DFT results

DFT (LDA) gives USiS [P4/nmm] (under biaxial strain of +1.6% in the (001) plane) a volume of 18.1 Å³/atom. In the lab, unstrained USiS (P4/nmm) shows a volume of 19.59 Å³/atom (diffraction).

DFT (LDA) gives CaCoF5 [C2/m] a net magnetic moment of 0.00 μB/atom.